Calculated properties

MgGa2As2O7 [R32]; DD-RSH-CAM; theoretical smallest direct gap: 6.896 eV
BaSrSe2O6 [No. 148]; HSE; theoretical smallest direct gap: 5.980 eV
θ-aluminium oxide, -0.5% [010] uniaxial strain; HSE; theoretical smallest direct gap: 6.912 eV [lab value: unstrained Al2O3 (α, R-3c): band gap = 8.7 eV (single crystal)]
Sr4GeSeI2 [No. 10], constrained to the Sr4GeTeI2 lattice; HSE; theoretical smallest direct gap: 0.759 eV
CdHg2Zn2S5 [No. 160], constrained to the MgHg2Zn2S5 lattice; DSH; theoretical smallest direct gap: 1.904 eV
Na2LaTlI6 [No. 146], P = 1 GPa; DD-RSH-CAM; theoretical smallest direct gap: 4.716 eV
Ag2GeTeO6 [No. 146]; HSE; theoretical smallest direct gap: 2.115 eV
CsZnP [No. 194]; r²SCAN; theoretical smallest direct gap: 1.111 eV
Mg2SeTe [I-42d], -2.4% biaxial strain in the (001) plane; HSE; theoretical smallest direct gap: 3.354 eV
stannite CZGSe, +2% (001) biaxial strain, out-of-plane dimension fixed; HISS; theoretical smallest direct gap: 1.285 eV; total energy per atom referenced to zero strain: 7.837 meV/atom; avg. in-plane stress (+ = tension): 2.758 GPa [lab value: unstrained Cu2ZnGeSe4 (I-4): band gap = 1.38 eV (powder, diffuse reflectance)]
InOCl (indium oxide chloride) [No. 59]; HSE06+D3(BJ); theoretical smallest direct gap: 4.364 eV
Ca2MoO5 [No. 5]; HSE; theoretical smallest direct gap: 4.574 eV
hexagonal zinc telluride [No. 186]; mBEEF; theoretical smallest direct gap: 1.747 eV [lab value: ZnTe (P63mc): band gap = 2.3 eV (nanostructure, micro-photoluminescence of single nanowires at room temperature)]
chalcopyrite copper aluminium diselenide, +1.5% [110] uniaxial strain; TASK; theoretical smallest direct gap: 2.200 eV [lab value: unstrained CuAlSe2 (I-42d): band gap = 2.67 eV (295 K)]
rock salt strontia [No. 225], -2.4% [111] uniaxial strain; DFT-LDA; theoretical smallest direct gap: 3.121 eV [lab value: unstrained SrO (NaCl type, Fm-3m): smallest direct gap = 5.79 eV (single crystal, 2 K, direct gap at X point)]
AgIrS2 [No. 164]; GAM; theoretical smallest direct gap: 0.706 eV
GeSiC2 [No. 187], P = 4.5 GPa; rev-vdW-DF2; theoretical smallest direct gap: 1.420 eV
Li2O (lithia) [No. 136]; WC; theoretical smallest direct gap: 3.464 eV
Rb2NaLiSe2 [No. 115], constrained to the Rb2NaLiS2 lattice; HSE; theoretical smallest direct gap: 3.795 eV
Sc4La3BiO12 [No. 1]; mBEEF; theoretical smallest direct gap: 3.826 eV
LaSc3InN5 [No. 44], constrained to the YSc3InN5 lattice; HSE; theoretical smallest direct gap: 1.055 eV
Cd5Hg2S6Se [No. 44], +2% [100] uniaxial strain; vdW-DF-C09; theoretical smallest direct gap: 0.404 eV
AlP (aluminium phosphide) [No. 136], -3% [001] uniaxial strain; GLLB-SC; theoretical smallest direct gap: 3.637 eV [lab value: unstrained AlP (F-43m): smallest direct gap = 3.6 eV (298 K)]
Mg2CdHg4S7 [No. 160], +1% biaxial strain parallel to (0001); DSH; theoretical smallest direct gap: 1.413 eV